Calculated properties

Si5C3Ge2 (R3m), at 2.5 GPa; LAK; calculated band gap: 0.00 eV
TeSe$_5$ (C2, no. 5), +2.4% isotropic strain within the (001) plane; HSE06@PBE; calculated band gap: 0.89 eV
Sc$_2$AlN$_3$ (P$\bar{3}$m1, no. 164); DFT (PBEsol); calculated band gap: 0.30 eV
BaSn (Cmcm, no. 63); revPBE; calculated band gap: 0.00 eV
PtBi$_2$ (platinum dibismuthide) (I4/mmm, no. 139), +2% isotropic strain within the (001) plane; r²SCAN+rVV10; calculated band gap: 0.00 eV; vs experiment: unstrained PtBi2 (β, Pa-3): band gap = 0 eV (a metal, no gap)
InSc$_3$Al$_2$N$_6$ (Cm, no. 8); DFT (PBEsol); calculated band gap: 1.78 eV
hexagonal boron nitride, pressurized to 4 GPa; HSE06@PBE; calculated band gap: 4.35 eV; vs experiment: BN (hexagonal, P63/mmc) at ambient pressure: band gap = 5.95 eV (single crystal, direct)
Lu$_3$Pt$_2$NiBi$_3$ (Imm2, no. 44); DFT (PBE); calculated band gap: 0.00 eV
As$_2$Se$_3$ (arsenic triselenide) (C2/m, no. 12), +3% isotropic strain within the (100) plane; HSE06@PBE; calculated band gap: 0.74 eV; vs experiment: unstrained As2Se3 (amorphous): optical gap = 1.76 eV (298 K, Tauc gap)
trigonal selenium (P3$_2$21, no. 154); r²SCAN+D3(BJ); calculated band gap: 1.10 eV; vs experiment: band gap = 1.74 eV (hexagonal, 300 K)
TiTaSi$_2$ (R$\bar{3}$m, no. 166); r2SCAN meta-GGA; calculated band gap: 0.00 eV
CuBiF$_4$ (R$\bar{3}$m, no. 166), pressurized to 5 GPa; r2SCAN meta-GGA; calculated band gap: 1.14 eV
Y$_2$AlSi$_2$ (Immm, no. 71), +0.75% isotropic strain within the (001) plane; r2SCAN meta-GGA; calculated band gap: 0.00 eV
BeTe (beryllium telluride) (F$\bar{4}$3m, no. 216); SCAN; calculated band gap: 2.24 eV; vs experiment: band gap = 2.8 eV (indirect)
2H-silicon carbide (P6$_3$mc, no. 186), uniaxial strain ∥ [0001]: -0.5%; GLLB-SC; calculated band gap: 3.90 eV; vs experiment: unstrained SiC (2H, P63mc): band gap = 3.2 eV
zinc-blende BP (F-43m), +2.4% biaxial strain in the (001) plane; DFT (PBE); calculated band gap: 0.80 eV; vs experiment: unstrained BP (F-43m): band gap = 2.0 eV (300 K)
KInF$_4$ (potassium tetrafluoroindate) (I$\bar{4}$m2, no. 119); r2SCAN meta-GGA; calculated band gap: 4.72 eV
MnCoNi$_6$ (P4/mmm, no. 123), (001) biaxial strain, ε$_∥$ = +1.6%, ε$_⊥$ = 0; DFT-LDA; calculated band gap: 0.00 eV
V$_2$CSi (R$\bar{3}$m, no. 166), +0.75% isotropic strain within the (0001) plane; DFT (PBEsol); calculated band gap: 0.00 eV
Ga$_2$TeSe (R3m, no. 160); HSEsol (remark: doubtful: the step to a band edge, which was taken from another method's bands, may not hold here); calculated band gap: 0.74 eV; vs experiment: GaTe0.5Se0.5 (alloy, monoclinic, C2/m): band gap = 1.8 eV (nanostructure, photoluminescence)
TiO$_2$ (titanium dioxide) (Fd$\bar{3}$m, no. 227); GW (G0W0 from PBE); calculated band gap: 5.63 eV; vs experiment: TiO2 (phase not stated): band gap = 3.0 eV (298 K)
KSbN2O8 (R-3); HSE06@PBE; calculated band gap: 3.91 eV
LiF (lithium fluoride); HSE06@PBE; calculated band gap: 11.63 eV; vs experiment: band gap = 13.7 eV (single crystal, direct)
TaTi$_2$C$_2$Si (P$\bar{6}$m2, no. 187), under uniaxial strain of +1.6% in the [11$\bar{2}$0] direction, other dimensions fixed; AM05; calculated band gap: 0.00 eV
Al$_3$P$_2$As (P3m1, no. 156); DFT (PBE); calculated band gap: 1.43 eV
CaSrTi2O6 (Pmm2), -1% biaxial strain in the (001) plane; DFT (PBE); calculated band gap: 2.13 eV
Ru$_2$CoPtSi$_8$ (R3m, no. 160); DFT-LDA; calculated band gap: 0.00 eV
HfMoO$_5$ (Pm, no. 6), pressurized to 2.5 GPa; HSE06 hybrid DFT; calculated band gap: 2.40 eV
HfZrSe$_4$ (P$\bar{3}$m1, no. 164); DFT (PBE) (remark: doubtful: the gap is so narrow that the bands may be crossed or inverted); calculated band gap: 0.12 eV
Zr$_2$Ta$_3$C$_5$ (R$\bar{3}$m, no. 166), -2.4% isotropic strain within the (0001) plane; DFT (PBEsol); calculated band gap: 0.00 eV
Hf$_2$TiSiO$_8$ (I$\bar{4}$m2, no. 119); r2SCAN meta-GGA; calculated band gap: 4.20 eV
TaNbO$_5$ (I4mm, no. 107); HSE06@PBE; calculated band gap: 3.16 eV